Computed values

[DFT (r2SCAN)] Cu (Fm-3m): average volume per atom = 12 Å3/atom; vs expt.: volume = 11.81 Å³/atom (diffraction)
[MACE-MPA-0+D3(BJ) (machine-learned potential)] PtSSe (P3m1), ordering with P3m1 symmetry, 12% of pairs unlike: average volume per atom = 20 Å3/atom
[DFT (PBEsol)] TaSiC2 (P63mc), in the unit cell of TiSiC2: mean NN distance = 1.921 Å, average distance from the Ta site to its 4 nearest neighbors = 2.034 Å
[revPBE] hafnium(III) nitride (HfN) (P63mc): E_form = -1.3 eV/atom; vs expt.: HfN (cubic, Fm-3m): formation enthalpy = -88.24 kcal/mol
[BLYP] MnAl3 (Pm-3m): average volume per atom = 15 Å3/atom
[DFT (PBE)] tin(II) oxide (SnO), ultrathin sheet, -1.6% in-plane biaxial strain: E_vac − E_CBM = 3.0 eV
[MACE-MPA-0+D3(BJ) (machine-learned potential)] ZrSn3S8 (C2/m): G_VRH = 25.91 GPa, aggregate Young's modulus Y (VRH) = 65.55 GPa, Poisson's ratio from the Hill-averaged bulk and shear moduli = 0.265
[DFT (PBE)] GeSi5 (Imm2): average volume per atom = 21 Å3/atom
[PBE+D3(BJ)] AlBNAs (P-6m2): B0 = 81 GPa
[DFT (LDA)] Sr2HfTiO6 (Amm2): length of lattice vector a = 7.858 Å, lattice constant b = 5.644 Å, cell length c = 5.681 Å, ρ_calc = 6.559 g cm⁻³, mean NN distance = 2.059 Å
[hybrid DFT (HSE06)] ordered PbS0.2Se0.4Te0.4 (R3m): theoretical Eg (direct) = 0.840 eV
[LDA (VWN)] beta-cobalt monoaluminide: density of states N(E) averaged over approximately EF ± 0.2 eV = 0.412 states/eV per atom, mean Fermi speed = 2.975 10⁵ m/s
[hybrid DFT (HSE06)] B3PSb2 (P3m1): theoretical Eg (direct) = 1.707 eV
[DFT (PBEsol)] HfFeH2 (Cmmm) (remark: doubtful): ρ_calc = 11.79 g cm⁻³, mean NN distance = 1.886 Å, length of lattice vector a = 6.325 Å, lattice constant b = 7.170 Å, cell length c = 2.937 Å, average distance from the Hf site to its 7 nearest neighbors = 2.142 Å
[DFT (PBEsol)] Sc2PdO3S (P-6m2): ρ_calc = 4.581 g cm⁻³, mean NN distance = 2.106 Å, length of lattice vector a = 3.386 Å, cell length c = 10.09 Å, average distance from the Pd site to its 3 nearest neighbors = 1.955 Å
[PBE+D3(BJ)] ordered H2Mg0.5Zn0.5O2 (C2/m), [010] axis strained by +1.5%, remaining dimensions unchanged (remark: without LO-TO splitting): highest-frequency Γ mode without LO–TO splitting = 3704 cm^-1